Q: What does r²SCAN give for ZrAuGa2 (P4/mmm)?
A: The density of states N(E) averaged over approximately E_F ± 0.2 eV is 0.338 states/eV per atom and the avg. Fermi velocity v_F is 6.838 10⁵ m/s.

Q: What does GGA-PBEsol give for Ag3NbS4 (P-43m)?
A: The harmonic mean of the directional hole effective masses is 0.708 m0, the G_VRH is 14.70 GPa, the Young's modulus E in the Hill approximation is 37.88 GPa, the C11 is 66.29 GPa and the C12 is 11.58 GPa.

Task: estimate the LDA result for RbLiMg₃O₄ (Cm) (remark: doubtful).
Answer: harmonic mean of the directional hole effective masses 1.702 m0

Task: estimate the GGA-PBEsol result for AgBS₂ (I4̄2d) (-3% biaxial (001) strain at constant perpendicular cell length).
Answer: calculated E_g^dir 1.863 eV

Task: estimate the PBEsol+DMFT result for NbVPt2 (P4/mmm).
Answer: largest long-lived d-shell local moment in the paramagnetic state 0.410 Bohr magnetons, maximum short-time (τ = 0) d-shell moment 1.940 Bohr magnetons and mass enhancement factor 1.282

Q: What does GGA-PBEsol give for InGa₂Al₃Sb₆ (P3m1) ((112̄0) plane strained biaxially by -2%)?
A: The lowest Γ-point phonon frequency excluding acoustic modes (imaginary reported as negative) is 25.70 cm-1.

Q: What does GGA-PBEsol give for YCuAu₄ (R3m)?
A: The ρ(300 K) is 49.9 μΩ cm.

Q: What does LAK give for InSnSb₂ (R3̄m) (remark: doubtful)?
A: The density of states N(E) averaged over approximately E_F ± 0.2 eV is 0.526 states/eV per atom.

Q: What does r²SCAN give for antifluorite Mg₂C?
A: The unit-cell parameter a is 5.422 angstrom, the mass density is 2.526 g/cm3 and the average nearest-neighbor distance ⟨d_NN⟩ is 2.348 angstrom.
In experiments on it, the density is 2.503 g/cm³ (cubic).

Task: estimate the HSE06 result for TiTaMnPt (F4̄3m).
Answer: E_f -0.05 eV/atom

Task: estimate the PET-MAD-S 1.6 (machine-learned potential) result for TaV₃ (Fm3̄m).
Answer: E_f 0.02 eV/atom

Task: estimate the SCAN+rVV10 result for Ba₄TeSeH₄ (Cmmm).
Answer: average electron effective mass 0.48 m0

Q: What does PBEsol+SOC give for Ti₂MoAu (Fm3̄m)?
A: The density of states N(E) averaged over approximately E_F ± 0.2 eV is 0.902 states/eV per atom and the avg. Fermi velocity v_F is 3.013 10⁵ m/s.

Q: What does LDA give for In₅GaSe₃S₃ (P3m1)?
A: The harmonic mean of the directional hole effective masses is 0.149 m0.

Task: estimate the LDA result for TiAgCu4 (F-43m).
Answer: atomic volume 12.5 Å^3/atom

Q: What does SevenNet-l3i5 (machine-learned potential) give for LaIn₂BiTe₄ (P2/m) (+3.6% biaxial (001) strain at constant perpendicular cell length)?
A: The energy difference ΔE with respect to the unstrained lattice is 15.50 meV/atom and the average in-plane stress (σ_xx + σ_yy)/2 (tensile > 0) is 1.746 GPa.

Q: What does LAK give for Zr2InN (R3m) (remark: doubtful: it includes the strain energy of another functional's geometry)?
A: The E_f is -1.11 eV/atom.

Q: What does PET-OMat-S (machine-learned potential) give for Sn₄ZnS₂Se₃ (Imm2) (cell parameters taken from Cd₄ZnS₂Se₃) (remark: without LO-TO splitting)?
A: The highest Γ-point phonon frequency is 293 cm-1.

Task: estimate the SevenNet-l3i5 (machine-learned potential) result for HfTi3Zn4 (I4/mmm) (remark: doubtful: it relaxed to a cell whose proportions differ from the given one's by over 8%).
Answer: atomic volume 16.3 Å^3/atom

Q: What does rVV10 give for Mo2SSe2Te (R3m)?
A: The atomic volume is 21.7 Å^3/atom.

Task: estimate the PET-OMAD-S (machine-learned potential) result for Li₂SnSTe₂ (P3m1).
Answer: lowest Γ-point phonon frequency excluding acoustic modes (imaginary reported as negative) 52.42 cm-1

Q: What does GGA-PBEsol give for MgInCu₄ (F4̄3m)?
A: The atomic volume is 14.0 Å^3/atom.

Task: estimate the HSE06 result for cubic Laves phase TiCo₂.
Answer: lowest Γ-point phonon frequency excluding acoustic modes (imaginary reported as negative) -77.60 cm-1

Q: What does SCAN0 give for ordered Mg₀.₂₅Zn₀.₇₅O (Pmmm)?
A: The calculated electronic band gap is 4.23 eV.
In experiments on Mg0.25Zn0.75O (alloy, wurtzite, P63mc), the band gap is 3.8 eV (film, 300 K, optical absorption).

Q: What does MACE-MPA-0 (machine-learned potential) give for Co₂CuAl (Fm3̄m) (cell parameters taken from Rh₂CuAl)?
A: The lowest Γ-point phonon frequency excluding acoustic modes (imaginary reported as negative) is 108.9 cm-1.

Q: What does BEEF-vdW give for ordered Ga₀.₅Al₀.₅N (P3m1) ((101̄0) plane strained biaxially by +1.2%)?
A: The atomic volume is 11.5 Å^3/atom.

Q: What does MACE-MPA-0 (machine-learned potential) give for AuPdSn (Imm2)?
A: The θ_D from elastic constants is 155.0 K.

Q: What does r²SCAN give for Zr2Nb2Pd (I4/mmm)?
A: The calculated electronic band gap is 0.00 eV.

Task: estimate the HSE06 result for BaSiSe₃ (C2/m).
Answer: calculated electronic band gap 3.11 eV

Q: What does GGA-PBEsol give for Fe2CoPt6Ni3 (C2/m)?
A: The total magnetic moment per atom is 1.06 μB/atom.

Task: estimate the HSE06 result for AuAgIn₂ (Pm).
Answer: calculated electronic band gap 0.00 eV

Q: What does vdW-DF-cx give for Pd3TeS3Se2 (Cm)?
A: The calculated electronic band gap is 0.00 eV.